Q: What does r2SCAN meta-GGA give for monoclinic Ni$_2$Se$_3$S (P2/m)?
A: The density is 5.95 g/cm³, the energy above competing phases is 26 meV/atom and the cohesive energy is 3.63 eV/atom.

Q: What does r2SCAN meta-GGA give for orthorhombic NaCdF$_3$ (Pnma)?
A: The formation energy is -2.65 eV/atom.

Q: What does r2SCAN meta-GGA give for tetragonal MnAu (P4/mmm)?
A: The largest atomic moment is 4.20 μB, the magnetisation is 0.00 T, the size of the spin polarisation at Fermi level is 0.0 % and the lead of parallel spins over the best other order is -115 meV per magnetic atom.
When it is measured, the ordered moment is 4.6 μB (CsCl type, tetragonally distorted at room temperature, for Mn, extrapolated to 0 K).

Q: What does rev-vdW-DF2 give for trigonal BiInTe$_3$ (P3m1)?
A: The density is 6.42 g/cm³.

Task: estimate the HSE06 hybrid DFT result for tetragonal Na$_2$Li$_2$Si$_3$O$_8$ (I$\bar{4}$).
Answer: theoretical least direct gap 6.19 eV

Task: estimate the r2SCAN meta-GGA result for Gd6PdAl3 (Immm).
Answer: density 7.05 g/cm³, energy above competing phases 74 meV/atom, cohesive energy 4.31 eV/atom and states at Fermi level 0.79 per eV per atom

Task: estimate the a fit to the RPA's screening (on r2SCAN's bands) result for defect chalcopyrite cadmium gallium sulfide.
Answer: inverse range of the screening 1.24 Å⁻¹

Q: What does r2SCAN meta-GGA give for orthorhombic La$_3$Al (Pmmn)?
A: The formation energy is -0.23 eV/atom.

Task: estimate the r2SCAN meta-GGA result for orthorhombic magnesium carbodiimide (Pnnm).
Answer: formation energy -0.70 eV/atom
When MgCN2 (R-3m) is measured, the formation enthalpy is -61 kcal/mol, or -0.661 eV/atom (298 K).

Q: What does HSE06 hybrid DFT give for monoclinic diarsenic trioxide (C2)?
A: The theoretical least direct gap is 5.19 eV.
As measured, As2O3 (monoclinic, P21/c) has a band gap of 4.0 eV.

Task: estimate the r2SCAN+rVV10 result for tetragonal Ta$_3$NbSe$_2$ (P4mm).
Answer: net magnetic moment 0.00 μB/atom

Q: What does r2SCAN meta-GGA give for LuNa3Sb2 (P-3m1)?
A: The formation energy is -0.68 eV/atom.

Task: estimate the DFT (PBE) result for tetragonal LiBSe$_2$ (I$\bar{4}$2d).
Answer: net magnetic moment 0.00 μB/atom

Task: estimate the r2SCAN+rVV10 result for orthorhombic K$_2$PtSb (Cmcm).
Answer: net magnetic moment 0.12 μB/atom

Q: What does r2SCAN+rVV10 give for Mn2TlAsTe (Cmcm)?
A: The formation energy is -0.40 eV/atom.

Task: estimate the DFT (PBE) result for tetragonal BaMgTiS$_4$ (I$\bar{4}$).
Answer: volume 27.5 Å³/atom

Task: estimate the a fit to the RPA's screening (on r2SCAN's bands) result for monoclinic thallium indium sulfide.
Answer: inverse range of the screening 1.17 Å⁻¹

Q: What does DFT (PBE) give for orthorhombic TiTaP (Pnma)?
A: The formation energy is -0.93 eV/atom.

Task: estimate the r2SCAN+D4 result for AuTe2Br (Cmcm).
Answer: volume 30.9 Å³/atom

Q: What does G0W0 with the Wannier-Mott model (from r2SCAN) give for tetragonal LiZn$_2$InSe$_4$ (I$\bar{4}$2m) (remark: with the Wannier-Mott model standing in for that equation)?
A: The theoretical optical gap by G0W0 and the Bethe-Salpeter equation is 2.81 eV.

Q: What does r2SCAN+U give for orthorhombic CuMnCrO$_4$ (Imma)?
A: The formation energy is -1.81 eV/atom.

Q: What does a fit to the RPA's screening (on r2SCAN's bands) give for Cs2RbInBr6 (Fm-3m)?
A: The inverse range of the screening is 1.16 Å⁻¹.

Q: What does r2SCAN meta-GGA give for spinel Ni$_3$O$_4$?
A: The formation energy is -1.13 eV/atom.

Task: estimate the G0W0 from r2SCAN, before the exciton result for cubic RbKLiAlF$_6$ (F$\bar{4}$3m).
Answer: theoretical band gap by G0W0, before the exciton 12.80 eV

Q: What does r2SCAN meta-GGA give for double perovskite Ba$_2$LuNbO$_6$?
A: The static dielectric constant is 45.8.

Q: What does DFT (PBE) give for tetragonal MnPt$_2$N (I4/mmm)?
A: The formation energy is 0.01 eV/atom.

Q: What does r2SCAN+rVV10 give for rhombohedral KCrSe$_2$ (R$\bar{3}$m) (remark: the magnetic order is undecided)?
A: The net magnetic moment is 0.75 μB/atom.
Measurements on it find a saturation moment per atom of 0.6825 μB (in a saturating field, 2 K, vibrating-sample magnetometry).

Task: estimate the r2SCAN meta-GGA result for monoclinic Mn$_5$Ni$_5$H (C2/m).
Answer: formation energy -0.24 eV/atom

Q: What does HSE06 hybrid DFT give for orthorhombic TlIn$_2$GaTe$_4$ (I222)?
A: The theoretical band gap is 0.71 eV.

Q: What does DFT (PBE) give for orthorhombic Tb$_2$SnS$_5$ (Pbam)?
A: The density is 5.83 g/cm³ and the energy above competing phases is 22 meV/atom.
When it is measured, the density is 6.002 g/cm³ (orthorhombic, from X-ray cell).

Q: What does r2SCAN meta-GGA give for TaW2N3 (P4/mmm)?
A: The bulk modulus is 348 GPa.

Q: What does DFT (PBE) give for cubic ScRh$_3$ (Pm$\bar{3}$m)?
A: The volume is 15.1 Å³/atom.
Experimentally, ScRh3 (Pm-3m) has a volume of 14.93 Å³/atom (diffraction).